DFT results

## Ta-W-Ir compound TaWIr6 (space group #187)
LAK results
density of states within about 0.2 eV of the Fermi level: 0.427 states/eV per atom

## Mn2Zn2N (manganese zinc nitride) (space group #123)
GGA-PBEsol results
volume: 12.2 Å³/atom

## CaIrO3-type ferric oxide, -1.2% (010) biaxial strain
GGA-PBEsol results
density of states within about 0.2 eV of the Fermi level: 0.823 states/eV per atom
spin polarisation near the Fermi level: -84.20 %
largest spin moment on one atom: 3.701 μB
lab value: unstrained Fe2O3 (hematite, R-3c): ordered moment = 4.9 μB (for Fe, bulk)

## Ba3ZnSe4 (barium zinc selenide) (space group #167), under uniaxial strain of +1.6% in the [0001] direction
LDA (VWN) results
theoretical smallest direct gap: 1.800 eV

## C10H16N2O8Pd (space group #1)
HSE results
theoretical smallest direct gap: 4.386 eV

## Ag-Cu-In compound Ag12CuIn3 (space group #123), uniaxial [110] strain of +2.4%, laterally clamped
r²SCAN results
mean distance to the nearest neighbour: 2.891 Å
shortest distance from Cu to its first shell of neighbours: 2.816 Å
longest distance from Cu to its first shell of neighbours: 3.006 Å

## sulfur (S) (space group #63), under an applied pressure of 3 GPa
TASK results
remark: doubtful
mean electron mass: 0.60 m_e

## SrNbNO2 (space group #123)
HSE results
volume: 13.0 Å³/atom

## ScCu4As2 (scandium copper arsenide) (space group #136)
PET-OMat-S (machine-learned potential) results
energy of formation: -0.34 eV/atom

## ZrRh8 (space group I4/mmm)
PET-OMat-S (machine-learned potential) results
remark: without LO-TO splitting
top optical phonon: 213 cm-1

## K3AuGe4 (space group Pmmn)
GGA-PBEsol results
volume: 29.6 Å³/atom
lab value: volume = 30.13 Å³/atom (diffraction)

## alpha-boron oxide (space group #152), uniaxial [0001] strain of +3%, laterally clamped
HSE06@PBE results
theoretical smallest direct gap: 8.729 eV

## Sc-Zn-Sn-Pb compound Sc6Zn6SnPb2 (space group #12)
vdW-DF-cx results
remark: doubtful: it includes the strain energy of another functional's geometry
energy of formation: -0.39 eV/atom

## C24H12Cl4N4O2S8 (space group #2)
HSE06+D3(BJ) results
theoretical band gap: 0.00 eV

## Zn2SnGeN4 (space group #31), +1.5% (010) biaxial strain
PET-MAD-S 1.6 (machine-learned potential) results
energy relative to the unstrained cell: 5.586 meV/atom
mean in-plane stress, positive in tension: 4.731 GPa

## Ca2Al3Ga5 (space group Pm)
HSE results
remark: doubtful: it includes the strain energy of another functional's geometry
energy relative to the C222 order: 22.95 meV/atom

## GeSnTe2 (space group #123)
LDA results
shear modulus (Hill average): 37.34 GPa
Young's modulus (Hill average): 91.47 GPa
elastic constant C11: 103.1 GPa
elastic constant C12: 60.48 GPa
elastic constant C13: 2.56 GPa
elastic constant C33: 161.4 GPa

## Ta-Co-Ni compound Ta4Co3Ni (space group #38)
GGA-PBEsol results
energy of formation: -0.20 eV/atom

## Ta5W4Co (space group P4/mmm)
GGA-PBEsol results
elastic constant C33: 408.3 GPa
elastic constant C44: 67.82 GPa
Poisson's ratio (Hill average): 0.354
longitudinal speed of sound in a polycrystal: 4.580 km/s
transverse speed of sound in a polycrystal: 2.178 km/s
elastic Debye temperature: 289.3 K

## Fe2Co2Al3Si (space group P4/mmm), P4/mmm order with 8% unlike pairs
GGA-PBEsol results
volume: 11.1 Å³/atom

## V-Ga-Pb compound V4GaPb (space group #123)
r²SCAN results
energy of formation: 0.00 eV/atom

## HfVSn2S8 (hafnium vanadium tin sulfide) (space group #156)
LDA results
remark: doubtful: the smearing may have much effect on the result
net moment: 0.09 μB/atom

## YFeGe2 (space group Cmcm)
GGA-PBEsol results
lattice constant a: 4.108 Å
lattice constant b: 16.40 Å
lattice constant c: 4.139 Å
density: 6.908 g/cm³
mean distance to the nearest neighbour: 2.473 Å

## Cd4S3 (space group R-3m)
r²SCAN results
energy of formation: -0.54 eV/atom

## carbon disulfide (CS2) (space group #136), under an applied pressure of 0.5 GPa
r2SCAN+D3(BJ) results
remark: without LO-TO splitting
top optical phonon: 1542 cm-1
lab value: CS2 (Cmce) at ambient pressure: highest zone-centre phonon = 1530 cm⁻¹ (ATR infrared)

## zinc metasilicate (ZnSiO3) (space group #62)
SevenNet-l3i5+D3(BJ) (machine-learned potential) results
volume: 8.4 Å³/atom
lab value: ZnSiO3 (C2/c): volume = 11.05 Å³/atom (diffraction)

## NaLi2AcP2 (sodium lithium actinium phosphide) (space group #164), uniaxial [0001] strain of +1.6%, laterally clamped
HSE results
onset of strong absorption (10 per μm): 2.187 eV
reflectance at 589 nm: 31.68 %
refractive index at 589 nm: 3.534
extinction coefficient at 589 nm: 0.368
refractive index at 193 nm: 2.073
extinction coefficient at 193 nm: 2.508

## C3H5ClN2S (space group #14)
rVV10 results
lowest optical phonon at the zone centre (negative if imaginary): 26.14 cm⁻¹

## PdHgF6 (palladium mercury fluoride) (space group #148)
r²SCAN results
density: 6.328 g/cm³
mean distance to the nearest neighbour: 1.970 Å
lattice constant a: 5.100 Å
lattice constant c: 14.71 Å
mean distance from the Pd site to its 6 nearest neighbours: 1.922 Å
lab value: a = 5, c = 14.2 Å (powder)

## Ti-Mo compound TiMo (space group #59)
HISS+SOC results
theoretical band gap: 0.00 eV

## Co-Pd compound CoPd2 (space group #71), ↑↑↓↓ spin order
BEEF-vdW results
remark: doubtful
energy relative to the parallel start: 60.59 meV per Co atom

## CdPb4Te5 (cadmium lead telluride) (space group #139)
GGA-PBEsol results
remark: without LO-TO splitting
top optical phonon: 125 cm-1